DFT results

r²SCAN predicts that LaYIn₂O₆ in P3m1 (at 9 GPa) has a lattice constant a of 3.616 Å, a lattice constant c of 11.34 Å, a density of 7.157 g/cm³, a mean distance to the nearest neighbour of 2.236 Å, a shortest distance from O to its first shell of neighbours of 2.140 Å and a longest distance from O to its first shell of neighbours of 3.097 Å.
In experiments on unstrained MnO (Fm-3m), the volume is 10.98 Å³/atom (diffraction). PET-OMat-S (machine-learned potential) predicts that MnO in R3̄m (+2% uniaxial strain along [11-20]) has a volume of 11.6 Å³ per atom.
LAK predicts that H₂PbRu₂As₂O₁₀ in C2/m (remark: not the ground state) has a largest spin moment on one atom of 0.850 μB.
GGA-PBE gives HfZrTi₂Mo₂N₆ in Pm (-1% biaxial strain in the (001) plane) a volume of 10.5 Å³ per atom.
MACE-MPA-0 (machine-learned potential) predicts that ordered Ge₁.₅Si₁.₅N₄ in R3 (-2.4% uniaxial strain along [0001]) has an energy relative to the unstrained cell of 7.654 meV/atom and a uniaxial stress, positive in tension of -9.669 GPa.
PET-OMat-S (machine-learned potential) predicts that HfTa₂Fe in P4/mmm has an elastic constant C44 of 61.07 GPa, a Poisson's ratio (Hill average) of 0.355, a longitudinal speed of sound in a polycrystal of 3.998 km/s, a transverse speed of sound in a polycrystal of 1.897 km/s and an elastic Debye temperature of 246.2 K.
LDA predicts that TaRuC₂ in P6̄m2 (at 3 GPa) has a density of states at the Fermi level of 0.643 states/eV per atom and a mean Fermi velocity of 2.574 10⁵ m/s.
Experiment gives SiC (15-layer polytype, R3m) a size of the birefringence of 0.0474 (doped, at 584 nm, interference fringes in a prism). Experiment gives unstrained SiC (15R, R3m) an electronic permittivity of 6.52 (in the basal plane, 300 K) and a refractive index of 2.65 (in the basal plane). GGA-PBEsol predicts that 15R-SiC (+2.4% biaxial strain in the (0001) plane) has a lowest optical phonon at the zone centre (negative if imaginary) of 161.5 cm⁻¹, a mean electronic relative permittivity of 7.324, a long-wavelength refractive index (mean over directions) of 2.706 and a birefringence (extraordinary less ordinary index) of 0.009.
r²SCAN predicts that TaNbN2 in P3m1 has a density of states within about 0.2 eV of the Fermi level of 0.230 states/eV per atom and a mean Fermi velocity of 3.410 10⁵ m/s.
PET-OMAD-S (machine-learned potential) predicts that TiAl₂ in Cmmm (-1% uniaxial strain along [010]) has a lowest optical phonon at the zone centre (negative if imaginary) of 218.4 cm⁻¹.
GGA-PBE predicts that Cr₄Al₁₃Ge₄ in F4̄3m has a largest spin moment on one atom of 0.450 μB.
LDA gives ordered Mg₀.₄Zn₀.₆O in R3m (at 3 GPa) a volume of 11.3 Å³ per atom.
In the lab, S (orthorhombic (rhombic), Fddd) shows a highest zone-centre phonon of 473 cm⁻¹ (polycrystal, 300 K, Raman-active Ag internal mode, Raman scattering). GGA-PBE predicts that S in P3₂21 (remark: without LO-TO splitting) has a top optical phonon of 486 cm⁻¹.
RPBE gives Ag₅NiSn₂ in Pmm2 (+0.8% uniaxial strain along [001]) a density of states within about 0.2 eV of the Fermi level of 0.390 states/eV per atom, an energy relative to the unstrained cell of 0.285 meV/atom and a uniaxial stress, positive in tension of 0.445 GPa.
optB88-vdW predicts that SnTiO2Se in Pmm2 (at 5 GPa) (remark: doubtful: it relaxed to a cell whose proportions differ from the given one's by over 8%) has a calculated band gap of 0.00 eV.
In experiments on FePt (P4/mmm), the ordered moment is 2.8 μB (for Fe, by neutron diffraction, on a bulk sample). vdW-DF2 predicts that L10 FePt has a density of states within about 0.2 eV of the Fermi level of 0.651 states/eV per atom, a mean Fermi velocity of 5.151 10⁵ m/s, a spin polarisation near the Fermi level of -43.77 % and a largest spin moment on one atom of 2.963 μB.
GGA-PBEsol predicts that In7Ga in Cmmm (+1.5% uniaxial strain along [100]) has a density of states within about 0.2 eV of the Fermi level of 0.461 states/eV per atom.
rev-vdW-DF2 predicts that GeSi2C2 in R3m has a lattice constant a of 2.895 Å, a lattice constant c of 52.53 Å, a density of 3.993 g/cm³ and a mean distance to the nearest neighbour of 1.960 Å.
Stillinger-Weber (force field) predicts that CdZnSSe in P3m1 (-1% biaxial strain in the (0001) plane) (remark: without LO-TO splitting) has a top optical phonon of 431 cm⁻¹.
GGA-PBEsol gives Nb₄VC₅ in R3̄m (at 6 GPa) a change in volume of -1.797 %.
Measurements on Sb2O3 (Pccn) find an optical gap of 3.32 eV (taking the transition as direct, at an unstated temperature, by diffuse reflectance, on a powder). GW (G0W0@PBE) predicts that Sb₂O₃ in P3̄m1 has a calculated smallest direct gap of 1.013 eV.
LDA predicts that HfSeS in P3̄m1 (+3% biaxial strain in the (0001) plane, other dimensions held) has a mean electron mass of 0.52 electron masses.
LDA predicts that InAlB2N4 in P3m1 has a volume of 9.0 Å³ per atom.
GGA-PBEsol predicts that PtInSn in Pmmn has a volume of 21.9 Å³ per atom.